Simulation summary

With PET-MAD-S 1.6 (machine-learned potential), we obtain for Hf5Nb3 (Pm) (pressure: 20 GPa) a volume per atom of 18 A^3/atom.

Calculations on Ga10P8SbAs (Pm) with GFN1-xTB (tight binding) yield a volume per atom of 23 A^3/atom.

With r²SCAN, we obtain for CuGa5Se8 (F-43m) a volume per atom of 22 A^3/atom.

Calculations on PdPt3Ge2Si2 (Pm) (-1.2% biaxial strain in the (001) plane) with PBE yield a volume per atom of 16 A^3/atom.

Calculations on HfZr2SiO8 (Pm) with PBEsol yield a volume per atom of 11 A^3/atom.

Calculations on LiMg2Ag (Fm-3m) (-0.75% uniaxial deformation along [111]) with MACE-MPA-0 (machine-learned potential) yield a volume per atom of 18 A^3/atom.

Calculations on ZnGe2SnO5 (P3m1) with rev-vdW-DF2 yield a volume per atom of 15 A^3/atom.

When NiSi (Pnma) at ambient pressure is measured, the volume is 12.10 Å³/atom (diffraction). Calculations on NiSi (F-43m) (pressure: 12 GPa) with r²SCAN yield a volume per atom of 15 A^3/atom.

With PET-OMAD-S (machine-learned potential), we obtain for Hf2Zr2CN3 (Imm2) a volume per atom of 12 A^3/atom.

With r2SCAN+D3(BJ), we obtain for half-Heusler LiZnAs (F-43m) a volume per atom of 17 A^3/atom.

In the lab, TiSi2 (Fddd) shows a volume of 14.14 Å³/atom (diffraction). With PET-OMat-S (machine-learned potential), we obtain for C54-TiSi2 a volume per atom of 14 A^3/atom.

Experiment gives unstrained Na2O (Fm-3m) a volume of 14.25 Å³/atom (diffraction). With LDA, we obtain for antifluorite Na2O (-1.2% uniaxial deformation along [111]) a volume per atom of 13 A^3/atom.

When Pt (Fm-3m) at ambient pressure is measured, the volume is 15.08 Å³/atom (diffraction). Calculations on Pt (Fm-3m) (pressure: 15 GPa) with PBE yield a volume per atom of 15 A^3/atom.

With PET-MAD-S 1.6 (machine-learned potential), we obtain for SnTi2O6 (C2) a volume per atom of 19 A^3/atom.

With SCAN, we obtain for Nb3CN2 (Pmmn) a volume per atom of 11 A^3/atom.

With r²SCAN, we obtain for Y3NbO7 (Cmmm) (pressure: 20 GPa) a volume per atom of 12 A^3/atom.